Simulation summary

- LaSbTe3 (P2/c): r2SCAN+rVV10 formation energy from the elements -1.00 eV/atom
- B2N2Se (P2): r²SCAN net magnetic moment μ 0.00 μB per atom
- InRu₂Sb₅ (No. 36): r2SCAN+rVV10 formation energy from the elements -0.09 eV/atom
- WHgI₆ (No. 2): the learned potential PET-OMATPES, at its own relaxed structure and not DFT's MLIP-relaxed volume 50.50 Å^3/atom, formation energy from a machine learning potential at its own optimized geometries -0.228 eV/atom, ΔE_MLIP vs. competing phases (all phases MLIP-relaxed) 17 meV atom⁻¹
- RuCuO₃ (No. 10): r²SCAN maximum local moment m_max 0.87 μB, saturation magnetization 0.00 T, abs(P(E_F)) 0.00 %
- Ge₃MoSe₆ (No. 2): r2SCAN+rVV10 average volume per atom 25.4 Å^3/atom
- CdHgO₂ (No. 166), (011̄2) surface: r2SCAN+rVV10 E_surf 0.59 J/m2
- BeCd₂HgTe₄ (No. 4): r2SCAN+rVV10 formation energy from the elements -0.39 eV/atom
- SnCo₈Fe₇ (No. 166): r²SCAN net magnetic moment μ 2.20 μB per atom
- TaF (P-1): r²SCAN crystallographic density D_x 9.76 g cm⁻³, decomposition energy (negative if stable) 57 meV atom⁻¹, cohesive energy 6.45 eV/atom, density of states at the Fermi level 0.44 per eV per atom
- MoPtMgO₆ (No. 33): r²SCAN theoretical minimum vertical gap between the valence and conduction bands 0.61 eV
- Fe₂O₃ (No. 148): r2SCAN+U shear elastic modulus 85 GPa, elastic modulus (E) 219 GPa; vs observed: Fe2O3 (R-3c): Young's modulus = 228 GPa (298 K); Fe2O3 (hematite, R-3c): shear modulus = 92.8 GPa (298 K)
- SnBiLaO₆ (No. 13): r2SCAN+rVV10 average volume per atom 13.7 Å^3/atom
- SnFeMnSe₃ (No. 160): r2SCAN+rVV10 formation energy from the elements -0.49 eV/atom
- LaPtNbO6 (Pna21): r²SCAN formation energy from the elements -2.44 eV/atom
- TcMoNa₂O₆ (No. 225): r2SCAN+U average volume per atom 11.5 Å^3/atom